Benchmark for TmPO4 (I41/amd)

Formation energy
- calculated, rev-vdW-DF2: -3.196 eV/atom
- calculated, MS2: -3.134 eV/atom
- calculated, PBE: -3.035 eV/atom
- calculated, LDA: -3.449 eV/atom
- calculated, optB86b-vdW: -3.212 eV/atom
- calculated, r²SCAN+D3: -3.384 eV/atom
- calculated, optB88-vdW: -3.264 eV/atom
- calculated, PBE0: -3.221 eV/atom
- calculated, r²SCAN+D4: -3.393 eV/atom
- calculated, HSE06+D3: -3.291 eV/atom
- calculated, PBEsol: -3.153 eV/atom
- calculated, r2SCAN: -3.347 eV/atom
- calculated, HSE06: -3.206 eV/atom
- calculated, revPBE: -2.864 eV/atom
- measured: -1965 kJ/mol, or -3.394 eV/atom (formation enthalpy, powder, 298.15 K, oxide-melt solution calorimetry)

Poisson's ratio
- calculated, LDA: 0.309
- calculated, revTPSS: 0.301
- calculated, HSE06: 0.296
- calculated, PBE: 0.295
- calculated, AM05: 0.298
- calculated, PBEsol: 0.302
- calculated, PBE0: 0.296
- calculated, LAK: 0.305
- calculated, HSEsol: 0.302
- calculated, BEEF-vdW: 0.293
- calculated, r2SCAN: 0.3
- calculated, RPBE: 0.286
- calculated, optB88-vdW: 0.303
- calculated, rev-vdW-DF2: 0.302
- measured: 0.303 (polycrystal, 98% dense)

Young's modulus
- calculated, r2SCAN: 198 GPa
- calculated, r²SCAN+D3: 201 GPa
- calculated, BLYP: 172 GPa
- calculated, BEEF-vdW: 174 GPa
- calculated, LAK: 192 GPa
- calculated, AM05: 184 GPa
- calculated, LDA: 205 GPa
- calculated, rev-vdW-DF2: 187 GPa
- calculated, r²SCAN0: 205 GPa
- calculated, PBE0: 191 GPa
- calculated, PBE: 175 GPa
- calculated, HSE06+D3: 200 GPa
- calculated, HSE06: 191 GPa
- calculated, PBEsol: 189 GPa
- measured: 162 GPa (polycrystal, 98% dense)

C66
- calculated, LAK: 22.7 GPa
- calculated, HSEsol: 23 GPa
- calculated, PBE: 22.4 GPa
- calculated, r²SCAN+D3: 22.6 GPa
- calculated, PBEsol: 22.3 GPa
- calculated, vdW-DF3-opt2: 21.2 GPa
- calculated, revTPSS: 19.9 GPa
- calculated, vdW-DF2: 22.1 GPa
- calculated, r2SCAN: 23.3 GPa
- calculated, r²SCAN+D4: 22.8 GPa
- calculated, HSE06: 23.3 GPa
- calculated, LDA: 23.1 GPa
- calculated, optB86b-vdW: 20.8 GPa
- calculated, PBE0: 23.2 GPa
- measured: 16 GPa (zircon, earlier measurement)

Lattice constant c
- calculated, PBE0: 5.94 Å
- calculated, optB88-vdW: 5.999 Å
- calculated, HSE06: 5.939 Å
- calculated, B3LYP: 5.993 Å
- calculated, revPBE+D3: 5.988 Å
- calculated, r²SCAN+D3: 5.938 Å
- calculated, PBEsol: 5.932 Å
- calculated, r2SCAN: 5.947 Å
- calculated, PBE: 5.99 Å
- calculated, LDA: 5.886 Å
- calculated, HSE06+D3: 5.919 Å
- calculated, r²SCAN+rVV10: 5.94 Å
- calculated, optB86b-vdW: 5.978 Å
- calculated, PBE+D3: 5.974 Å
- measured: 5.98 Å (diffraction)
- measured: 5.994 Å (zircon)
- measured: 5.986 Å (tetragonal)

C44
- calculated, r2SCAN: 87.6 GPa
- calculated, HSE06: 84.4 GPa
- calculated, r²SCAN+D4: 89.2 GPa
- calculated, BLYP: 75 GPa
- calculated, PBE: 77.2 GPa
- calculated, B3LYP: 82.2 GPa
- calculated, LDA: 87.8 GPa
- calculated, PBEsol: 82.4 GPa
- calculated, BEEF-vdW: 77.9 GPa
- calculated, revTPSS: 81.3 GPa
- calculated, vdW-DF2: 77.1 GPa
- calculated, optB88-vdW: 82.6 GPa
- calculated, PBE0: 84.8 GPa
- calculated, AM05: 81.1 GPa
- measured: 67 GPa (zircon, earlier measurement)

Volume
- calculated, r²SCAN, at 300 K with vibrations: 11.56 Å³/atom
- calculated, PBEsol: 11.43 Å³/atom
- calculated, vdW-DF-cx: 11.51 Å³/atom
- calculated, LDA: 11.07 Å³/atom
- calculated, r2SCAN: 11.47 Å³/atom
- calculated, PBEsol, at 300 K with vibrations, on the crystal relaxed again in that: 11.52 Å³/atom
- calculated, r²SCAN0: 11.31 Å³/atom
- calculated, revPBE: 12.12 Å³/atom
- calculated, PBE: 11.84 Å³/atom
- calculated, revPBE+D3: 11.62 Å³/atom
- calculated, BEEF-vdW: 11.91 Å³/atom
- calculated, PBE0: 11.51 Å³/atom
- calculated, HSE06: 11.52 Å³/atom
- calculated, MS2: 11.41 Å³/atom
- measured: 11.62 Å³/atom (diffraction)

Highest zone-center phonon (calculated without LO-TO splitting)
- calculated, PBE0: 1083 cm⁻¹
- calculated, HSE06: 1083 cm⁻¹
- calculated, LDA: 1076 cm⁻¹
- calculated, PBE: 1020 cm⁻¹
- calculated, PBEsol: 1048 cm⁻¹
- calculated, r2SCAN: 1069 cm⁻¹
- calculated, optB86b-vdW: 1037 cm⁻¹
- calculated, AM05: 1050 cm⁻¹
- calculated, r²SCAN+D4: 1075 cm⁻¹
- calculated, r²SCAN+D3: 1076 cm⁻¹
- calculated, RPBE: 999 cm⁻¹
- calculated, BEEF-vdW: 1018 cm⁻¹
- calculated, r²SCAN+rVV10: 1075 cm⁻¹
- calculated, vdW-DF2: 972 cm⁻¹
- measured: 1065 cm⁻¹ (single crystal, 295 K, polarised Raman scattering)
- measured: 1061 cm⁻¹ (295 K, micro-Raman)

Lattice constant a
- calculated, RPBE: 6.978 Å
- calculated, revTPSS: 6.84 Å
- calculated, BEEF-vdW: 6.899 Å
- calculated, AM05: 6.824 Å
- calculated, HSE06: 6.823 Å
- calculated, LDA: 6.718 Å
- calculated, PBE: 6.887 Å
- calculated, vdW-DF2: 6.936 Å
- calculated, r²SCAN+D3: 6.78 Å
- calculated, r²SCAN0: 6.771 Å
- calculated, r2SCAN: 6.802 Å
- calculated, PBE0: 6.821 Å
- calculated, PBEsol: 6.8 Å
- calculated, revPBE: 6.954 Å
- measured: 6.839 Å (tetragonal)
- measured: 6.848 Å (zircon)

Bulk modulus
- calculated, revPBE, Reuss's bound, as under hydrostatic pressure: 122 GPa
- calculated, rev-vdW-DF2: 157 GPa
- calculated, vdW-DF2: 142 GPa
- calculated, PBE0: 157 GPa
- calculated, LDA: 178 GPa
- calculated, PBEsol: 159 GPa
- calculated, RPBE: 124 GPa
- calculated, LAK: 164 GPa
- calculated, r²SCANh: 167 GPa
- calculated, r²SCAN, Reuss's bound at 300 K: 153 GPa
- calculated, r2SCAN: 164 GPa
- calculated, B3LYP, Reuss's bound, as under hydrostatic pressure: 144 GPa
- calculated, PBE: 142 GPa
- calculated, MS2, Reuss's bound, as under hydrostatic pressure: 154 GPa
- measured: 144 GPa (zircon, 300 K, high-pressure XRD)
- measured: 135 GPa (zircon, high-pressure powder XRD)